First-principles data

Task: estimate the r2SCAN result for C15 Al2Ca (Fd-3m, no. 227).
Answer: unit-cell parameter a 7.986 Å, density 2.453 g/cc and average nearest-neighbour interatomic distance 2.986 Å
Experimentally, it has a = 8.038 Å (Cu2Mg type) and a density of 2.405 g/cm³ (X-ray density).

Task: estimate the r2SCAN+rVV10 result for CoNaCs2F6 (R-3m, no. 166) ((0001) biaxial strain, ε = +0.5%).
Answer: maximum site-projected spin moment 3.117 Bohr magnetons, strain-induced change in total energy 0.203 meV per atom and mean in-plane stress (negative in compression) 0.381 GPa

Q: What does GW (G0W0@PBE) give for HfSSe (P21/m, no. 11)?
A: The calculated VBM–CBM gap is 1.26 eV.

Q: What does SevenNet-0 (machine-learned potential) give for a two-dimensional (2D) nanosheet of GeSc2S2Te2 (biaxial in-plane strain ε = -1%)?
A: The strain-induced change in total energy is 1.494 meV per atom and the mean in-plane 2D stress (positive = tensile) is -1.266 N/m.

Q: What does LDA (VWN) give for SnNi2Au (Fm-3m, no. 225) (at the lattice parameters of PdNi2Sn)?
A: The N(E) within ~0.2 eV of EF is 0.479 states/eV per atom, the mean carrier speed at the Fermi energy is 7.172 10⁵ m/s and the maximum site-projected spin moment is 0.000 Bohr magnetons.

Q: What does PBEsol give for a two-dimensional (2D) nanosheet of WTaTe4?
A: The N(E) within ~0.2 eV of EF is 0.660 states/eV per atom.

Q: What does PBE give for Al2CoRu (P4mm, no. 99)?
A: The enthalpy of formation is -0.60 eV/atom.

Q: What does MACE-MPA-0 (machine-learned potential) give for LuScTa2O8 (C2) (-2% biaxial strain in the (001) plane)?
A: The volume per atom is 11.4 Å^3/atom.

Task: estimate the PBE result for SnGe3Si2N8 (Pm, no. 6).
Answer: effective mass of electrons 0.29 m_e

Q: What does LDA give for TiZrPb2O6 (P4mm, no. 99) ((001) biaxial strain, ε = -0.5%)?
A: The harmonic average of the effective mass of holes over crystal directions is 0.483 m_e, the strain-induced change in total energy is 0.488 meV per atom and the mean in-plane stress (negative in compression) is -1.044 GPa.

Q: What does vdW-DF2 give for MgAl2SnO6 (P-3m1) (-3% biaxial strain in the (0001) plane, other dimensions held)?
A: The strain-induced change in total energy is 23.94 meV per atom and the mean in-plane stress (negative in compression) is -11.23 GPa.

Task: estimate the revPBE result for Co3IrSiGe (Pm) (remark: doubtful: it includes the strain energy of another functional's geometry).
Answer: enthalpy of formation -0.21 eV/atom

Task: estimate the PBE+D3(BJ) result for Ga4PbTe7 (P-3m1, no. 164) (-4.5% biaxial strain in (0001), no Poisson relaxation).
Answer: average nearest-neighbour interatomic distance 2.780 Å, shortest center-to-vertex distance in the Te coordination polyhedron 2.706 Å and d_max from Te to its first coordination shell 3.127 Å

Q: What does PBE give for LuLaO3 (R-3c, no. 167)?
A: The enthalpy of formation is -3.54 eV/atom.

Q: What does r2SCAN give for cubic ScKRb2F6?
A: The density is 3.330 g/cc, the average nearest-neighbour interatomic distance is 2.302 Å, the unit-cell parameter a is 9.029 Å and the Sc-site bond length averaged over the 6 nearest neighbours is 2.017 Å.
In experiments on it, a = 9.019 Å (300 K, diffraction).

Task: estimate the PBE result for HfN (F-43m) (remark: doubtful: it includes the strain energy of another functional's geometry).
Answer: ΔE relative to P63/mmc 244.3 meV per atom

Task: estimate the PBEsol result for NbFeO2S2 (Pm, no. 6) (pressurized to 8 GPa).
Answer: unit-cell parameter a 4.738 Å, b-axis lattice constant 3.317 Å, c lattice constant 4.771 Å, density 5.425 g/cc, average nearest-neighbour interatomic distance 1.973 Å and Fe-site bond length averaged over the 6 nearest neighbours 2.074 Å

Task: estimate the r2SCAN result for VSi (Pnma, no. 62).
Answer: N(E) within ~0.4 eV of EF 0.770 states/eV per atom and ΔE relative to Cmmm -91.45 meV per atom

Q: What does PET-OMat-S (machine-learned potential) give for L10 FePd (P4/mmm)?
A: The volume per atom is 13.0 Å^3/atom.

Q: What does PBEsol give for W3TaSi8 (Pmmm, no. 47) (+3% biaxial strain in (001), no Poisson relaxation)?
A: The calculated VBM–CBM gap is 0.00 eV.

Task: estimate the PBE result for Sc4GaN5 (R-3m).
Answer: enthalpy of formation -1.52 eV/atom

Task: estimate the LDA result for NiPt2Co (Pmmm, no. 47) ((001) biaxial strain, ε = -4.5%).
Answer: N(E) within ~0.2 eV of EF 1.422 states/eV per atom, mean carrier speed at the Fermi energy 2.871 10⁵ m/s, spin polarization ratio near the Fermi energy -23.35 % and maximum site-projected spin moment 1.597 Bohr magnetons

Q: What does r2SCAN+D4 give for GaCuSiO4 (Cc, no. 9) ((001) biaxial strain, ε = -1%)?
A: The volume per atom is 11.0 Å^3/atom.

Q: What does PBE give for Cd2SSe (P3m1, no. 156) (remark: without LO-TO splitting)?
A: The highest phonon wavenumber at q = 0 (without LO–TO splitting) is 245 1/cm.

Task: estimate the LDA result for CrNb2N3 (I4/mmm) (remark: not the ground state).
Answer: net magnetic moment μ 0.43 μB/atom

Q: What does PBE give for Al2Y2GeSi (C2/m, no. 12) ((100) biaxial strain, ε = +3%)?
A: The N(E) within ~0.4 eV of EF is 0.315 states/eV per atom, the strain-induced change in total energy is 20.86 meV per atom and the mean in-plane stress (negative in compression) is 5.190 GPa.

Task: estimate the vdW-DF result for Ga5InN6 (P3m1, no. 156).
Answer: volume per atom 13.1 Å^3/atom

Task: estimate the mBJ result for AlSc5N6 (C2/m, no. 12) (+0.75% [100] uniaxial strain).
Answer: calculated VBM–CBM gap 1.16 eV

Task: estimate the PBE result for Ti3CN2 (P-3m1).
Answer: density 5.192 g/cc, average nearest-neighbour interatomic distance 2.128 Å, unit-cell parameter a 3.026 Å, c lattice constant 7.408 Å and Ti-site bond length averaged over the 6 nearest neighbours 2.139 Å

Task: estimate the rev-vdW-DF2 result for Ba2YNbO6 (Fm-3m) (-1% biaxial strain in the (111) plane) (remark: doubtful: the result may have an error that comes from the set-up or the analysis).
Answer: harmonic average of the effective mass of holes over crystal directions 1.346 m_e

Q: What does SCAN give for Cr2PCl (R3m)?
A: The maximum site-projected spin moment is 4.190 Bohr magnetons.

Q: What does r2SCAN give for rutile HfO2 (P42/mnm) (started as Imma)?
A: The density is 9.398 g/cc, the average nearest-neighbour interatomic distance is 2.078 Å, the unit-cell parameter a is 4.816 Å, the c lattice constant is 3.206 Å and the shortest Hf nearest-neighbor distance is 2.078 Å.
In the lab, HfO2 (phase not stated) shows a density of 10.01 g/cm³.